formula; symmetry; system; method; remark; result; lab value
trigonal RhRu2 (0001) surface; P-3m1; 12.8 Å thin film; OFR2; doubtful: it includes the strain energy of another functional's geometry; surface energy γ 2.19 J m-2; -
NaAlSe2; C2/m; -; HSE06 hybrid DFT; -; volume per atom 31.3 Å³/atom; NaAlSe2 (C2/c): volume 24.88 Å³/atom (diffraction)